formula	space group	system	method	remark	top zone-centre optical mode [cm-1]	lab value
As1 Te1 U1	P4/nmm	+4.5% biaxial strain parallel to (001), zero out-of-plane strain	r2SCAN	doubtful; without LO-TO splitting	161	-
Hf2 O8 Ru1 Ti1	C2/m	-	PET-OMat-S (machine-learned potential)	without LO-TO splitting	762	-
Po1 Y1	Fm$\bar{3}$m	-	PBEsol	without LO-TO splitting	153	-
Cs3Na3P2	P3m1	-	MACE-MPA-0 (machine-learned potential)	without LO-TO splitting	233	-
Bi1 O1 S1	I4/mmm	-	SevenNet-0 (machine-learned potential)	without LO-TO splitting	446	-
WAs2	I4/mcm	-	SevenNet-l3i5 (machine-learned potential)	without LO-TO splitting	237	-
Co3Cu3C2	R32	-	PET-OMat-S (machine-learned potential)	without LO-TO splitting	681	-
Mo5 Ta3	Imm2	-	PBEsol	without LO-TO splitting	251	-
ordered Si$_{0.5}$Ge$_{0.5}$	P$\bar{6}$m2	(10$\bar{1}$0) in-plane biaxial strain of -0.75%	PET-MAD-S 1.6 (machine-learned potential)	without LO-TO splitting	474	Si0.5Ge0.5 (diamond-type random alloy, Fd-3m): highest zone-centre phonon 490 cm⁻¹ (film, 300 K, Raman scattering)
Al4 Co5 Ir1 Ti1 W1	Pmmm	-	MACE-MPA-0 (machine-learned potential)	without LO-TO splitting	341	-
As1 Ba2 Ca1 N1	P4/mmm	-	PET-OMat-S (machine-learned potential)	without LO-TO splitting	219	-
Al3 As4 B2 Sb1	Imm2	-	PBEsol	without LO-TO splitting	562	-
Mg1 S6 Zn5	C222	-	PET-MAD-S 1.6 (machine-learned potential)	without LO-TO splitting	378	-
RhPt8	I4/mmm	-	GFN1-xTB (tight binding)	without LO-TO splitting	136	-
UBi2O6	P-3m1	-	r2SCAN	without LO-TO splitting	640	-
O7 Pb3 Sn2	R$\bar{3}$c	-	PBEsol	without LO-TO splitting	709	-